Computed values

N₃VZr₂ in Immm was studied in MACE-MPA-0 (machine-learned potential), where its shear modulus (Hill average) equals 113.3 GPa, its Young's modulus (Hill average) equals 290.8 GPa, its Poisson's ratio (Hill average) equals 0.283, its longitudinal speed of sound in a polycrystal equals 7.443 km/s, its transverse speed of sound in a polycrystal equals 4.096 km/s and its elastic Debye temperature equals 606.0 K.
Within DD-r2SCANH+SOC, wolframite-type scandium orthoniobate in P2/c is found to have a theoretical widest gap near the Fermi level of 5.876 eV and a theoretical gap between filled and empty levels of 5.876 eV. Measurements on it find a band gap of 4.8 eV (monoclinic wolframite-type, powder, UV-vis diffuse reflectance).
The (101̄0) face of AlCo₅ in P6̄2m (11.2 Å thin film) was studied in DFT-HSE06 (remark: doubtful: it includes the strain energy of another functional's geometry), where its surface energy equals 1.19 J/m².
The (101) face of InPt₂Sc₃ in P4/mmm (9.4 Å thin film) was studied in PET-OMat-S (machine-learned potential), where its surface energy equals 1.34 J/m².
Within MACE-MPA-0 (machine-learned potential), Ge₂K₂PbSe₄ in C2/m is found to have an elastic Debye temperature of 139.7 K.
BiCd₂O₆Sb in R3 was studied in DFT (LDA), where its formation energy equals -1.30 eV per atom.
The (100) face of distrontium cerium oxide (Sr₂CeO₄) in Pbam (12.1 Å thin film) was studied in DFT-r2SCAN, where its electron affinity equals 2.90 eV.
Within DFT-r2SCAN, Au₄PbTi₁₁ in Immm (two dopants in close proximity) is found to have a density of states within about 0.4 eV of the Fermi level of 0.989 states/eV per atom.
The (110) face of Sc₄ZnZr in P4/mmm (6.8 Å thin film) was studied in HISS, where its density of states within about 0.2 eV of the Fermi level equals 1.244 states/eV per atom.
Within BLYP, a neutral Al antisite on the Y site (Al_Y) (17-fold site) in Al₉Ru₂Y₃ in Immm (28-atom simulation cell, with respect to the elemental phases) (remark: doubtful: it includes the strain energy of another functional's geometry) is found to have a formation energy of 1.86 eV.
The neutral La vacancy (V_La) in LaNiO₃ in Imma (supercell size: 40 atoms) was studied in r2SCAN+rVV10, where its density of states within about 0.4 eV of the Fermi level equals 0.229 states/eV per atom, its spin polarisation near the Fermi level equals 40.36 %, its net spin moment of the cell equals 5.001 μB and its largest spin moment on one atom equals 0.827 μB.
Within DFT-HSE06, Sc-site Zr (Zr_Sc) in Ga₅MoSc₂ in I4mm (1-in-8 replacement) is found to have a density of states within about 0.4 eV of the Fermi level of 0.337 states/eV per atom.
Within DFT-r2SCAN, the neutral O vacancy (V_O) (next to 1 Al, 1 Cu and 2 Ga) in AlCu₂GaO₄ in Pmma (32-atom simulation cell, with respect to the elemental phases) is found to have a formation energy of 5.22 eV.
Within DFT-PBEsol, Pt substituting for Ir in Hf2IrAl3 in P63/mmc (1 in 6) is found to have a substitution energy of -0.32 eV.
LaOTe in Cmce was studied in r2SCAN+rVV10, where its density of states within about 0.4 eV of the Fermi level equals 0.180 states/eV per atom.
Within DFT (LDA), Si-site In (In_Si) in PSiTe₂Y₄ in P2/m (1-in-4 replacement) (remark: doubtful: it includes the strain energy of another functional's geometry) is found to have a substitution energy of 1.44 eV.